Simulation summary

HSEsol predicts that the (11-20) facet of InAl<sub>2</sub>P<sub>3</sub> (P3m1) (5.9 Å thick film) has a calculated bandgap of 1.20 eV.
PBEsol+D3(BJ) predicts that Ga2AlAsSb2 (Cmc21) has a K<sub>0</sub> of 61 GPa.
GGA-PBEsol predicts that an iodine-for-selenium substitution (I<sub>Se</sub>) (site 1 of 3) in a sheet of antimony selenide (16.7% I doping) (remark: doubtful) has a work function Φ of 4.30 eV.
TPSS gives alpha-zirconium (P6<sub>3</sub>/mmc) a N(E) within ~0.4 eV of E<sub>F</sub> of 1.104 states/eV per atom.
PBE+D3(BJ) gives a nanosheet of SnSSe (P2/m) (layer count 1) a cleavage energy E<sub>cl</sub> of 0.34 J/m2.
GGA-PBE predicts that the (010) surface of orthorhombic PtSi (Pnma) (5.4 Å film) has a work function Φ of 4.73 eV. Experiment gives PtSi (Pnma) a work function of 5.4 eV (300 K).
GGA-PBE gives a (0001) film of La (about 9 Å thick, with Sc for the outermost La) a work function Φ of 3.28 eV.
HSE06@PBE predicts that ordered GeS<sub>0.25</sub>Se<sub>0.75</sub> (Pmc2<sub>1</sub>) has a calculated bandgap of 1.24 eV. In experiments on GeS0.25Se0.75 (alloy, Pnma), the band gap is 1.27 eV (nanostructure, diffuse reflectance).